[rev-vdW-DF2] boron nitride (BN) (Fmm2), P = 3 GPa: a-axis length = 2.507 Å, lattice parameter b = 6.178 Å, cell parameter along the c axis = 4.330 Å, ρ = 2.457 g/cm3, average nearest-neighbor distance = 1.445 Å, smallest first-neighbour distance of nitrogen = 1.445 Å; vs experiment: BN (cubic, F-43m) at ambient pressure: density = 3.48 g/cm³ (theoretical full density)
[HSE06] ordered MgSn0.5Si0.5As2 (I-4): calculated minimum vertical band gap = 1.845 eV
[TPSS] BiClMn2 (P4mm): calculated band-gap energy = 0.00 eV
[PBEsol] CoIn3 (P4_2/mnm), under biaxial strain of +0.75% in the (001) plane: N(E) within ~0.4 eV of EF = 0.440 states/eV per atom, E_strain = 1.088 meV atom⁻¹, average in-plane stress (tensile positive) = 1.117 GPa
[PBEsol] ordered In0.5Ga0.25Al0.25O (P-3m1): enthalpy of formation = -1.87 eV/atom
[r2SCAN] SeTeV (R3m): net magnetic moment μ = 0.32 μB/atom
[r2SCAN] double perovskite Ba2LuO6Sb: calculated band-gap energy = 4.40 eV
[MACE-MPA-0 (machine-learned potential)] La2BiFeO6 (R-3): lowest optical phonon frequency at Γ (imaginary shown as negative) = 83.19 cm-1
[vdW-DF2] CuAu-type copper indium selenide, P = 1.5 GPa: volume per atom = 27.7 A^3/atom; vs experiment: CuInSe2 (I-42d) at ambient pressure: volume = 24.24 Å³/atom (diffraction)
[GW (G₀W₀@PBE)] ordered MgGe0.5Si0.5O3 (R3): calculated band-gap energy = 7.38 eV
[PBE] CoFe2Pt (Pmm2), under biaxial strain of -0.8% in the (001) plane: net magnetic moment μ = 1.95 μB/atom
[PET-OMAD-S (machine-learned potential)] CsRbZrCl6 (F-43m) (remark: without LO-TO splitting): highest phonon wavenumber at q = 0 (without LO–TO splitting) = 316 cm-1